Computed values

When Cu2BiS3 in P2_1/c (-0.75% uniaxial strain along [100]) is calculated with PET-OMat-S (machine-learned potential), the atomic volume is 22.0 Å3/atom. We ran DFT (r2SCAN) on CrB-type vanadium monoboride and found that its atomic volume is 9.0 Å3/atom. In experiments on it, the volume is 9.16 Å³/atom (295 K, diffraction). When Ta2Zr4CN5 in P3m1 is calculated with PET-OMat-S (machine-learned potential), the atomic volume is 12.2 Å3/atom. When Cu2PH in P-6m2 (at 6 GPa) is calculated with DFT (PBEsol), the atomic volume is 12.8 Å3/atom. We ran GFN1-xTB (tight binding) on copper in I4/mmm and found that its atomic volume is 14.1 Å3/atom. When Cu (Fm-3m) is measured, the volume is 11.81 Å³/atom (diffraction). When TiHfCN in P4/mmm (+1% biaxial strain in the (001) plane) is calculated with PET-OMAD-S (machine-learned potential), the atomic volume is 10.9 Å3/atom. When AlBN2 in Cm is calculated with DFT (PBEsol), the atomic volume is 8.6 Å3/atom. When CdHg5Se6 in C2 is calculated with PET-OMat-S (machine-learned potential), the atomic volume is 28.6 Å3/atom.